DFT results

InScN2 (P4/mmm)
functional: PBEsol
incompressibility: 194 GPa

Li6CaCl8 (Fm-3m)
functional: MACE-MPA-0 (machine-learned potential)
incompressibility: 30 GPa

Ge2Y2Te5 (P-3m1)
functional: LDA
incompressibility: 37 GPa

InB2N3 (Cmc21)
functional: PBEsol
incompressibility: 263 GPa

PtAuSn8 (C222)
functional: PET-OMAD-S (machine-learned potential)
incompressibility: 63 GPa

FeIrNi2 (Pmm2)
functional: MACE-MPA-0 (machine-learned potential)
incompressibility: 232 GPa

MnPt2Ni9 (P4/mmm)
functional: PET-OMat-S (machine-learned potential)
incompressibility: 191 GPa

Cr3TaCN3 (P3m1)
functional: PET-OMat-S (machine-learned potential)
incompressibility: 277 GPa

B3AlP4 (P-4m2)
functional: PET-OMAD-S+D3(BJ) (machine-learned potential)
incompressibility: 138 GPa

cubic NiO
functional: PBE
remark: not the ground state; doubtful
incompressibility: 169 GPa
measured: bulk modulus 199 GPa (halite, static compression)

CsCl-type MgAu
functional: PBE
incompressibility: 82 GPa

SiGe (Pmma)
functional: PBEsol
incompressibility: 82 GPa

WNb3 (P2/m)
functional: PET-OMat-S (machine-learned potential)
incompressibility: 197 GPa

Al5GaN6 (P4/mmm)
functional: PET-OMAD-S (machine-learned potential)
incompressibility: 255 GPa

rock salt PbSe
functional: r²SCAN
incompressibility: 54 GPa
measured: bulk modulus 54.1 GPa (298 K)

B2 CdAg
functional: optB88-vdW
incompressibility: 73 GPa

PbSi3C2Ge2 (P3m1)
functional: PET-OMat-S (machine-learned potential)
incompressibility: 87 GPa

Zn2SeTe (P3m1)
functional: PET-MAD-S 1.6 (machine-learned potential)
incompressibility: 53 GPa

HgZnSeTe (R3m)
functional: MACE-MPA-0+D3(BJ) (machine-learned potential)
incompressibility: 46 GPa

TiBiFe2O6 (R3)
functional: CHGNet 0.3.0 (machine-learned potential)
incompressibility: 110 GPa

NbN (I41md)
functional: PET-OMAD-S (machine-learned potential)
incompressibility: 294 GPa
measured: NbN (hexagonal epsilon-NbN, P63/mmc): bulk modulus 360 GPa (powder, synchrotron XRD in diamond-anvil cell)

Ir2GaBi (P-6m2)
functional: PET-OMAD-S (machine-learned potential)
incompressibility: 148 GPa

HfSiC2 (P63mc)
functional: PET-OMat-S+D3(BJ) (machine-learned potential)
incompressibility: 167 GPa

Co (Fm-3m)
functional: PBE
incompressibility: 204 GPa
measured: bulk modulus 187 GPa (fcc)

In4PAs3 (Cmmm)
functional: GFN1-xTB (tight binding)
incompressibility: 96 GPa

Zr3Hf3N8 (Imm2)
functional: PBE
incompressibility: 209 GPa

In2GeSiO7 (Cm)
functional: MACE-MPA-0 (machine-learned potential)
incompressibility: 129 GPa

SiSSe (P3m1)
functional: PBE+D3(BJ)
incompressibility: 45 GPa

Ga3AlAs3Sb (P3m1)
functional: PBEsol
incompressibility: 62 GPa

Ge5C7 (Cm)
functional: PET-MAD-S 1.6 (machine-learned potential)
incompressibility: 148 GPa

NbZr2Te6 (C2/m)
functional: PET-OMat-S (machine-learned potential)
incompressibility: 14 GPa

Pd3Au5 (P4mm)
functional: PET-OMat-S (machine-learned potential)
incompressibility: 149 GPa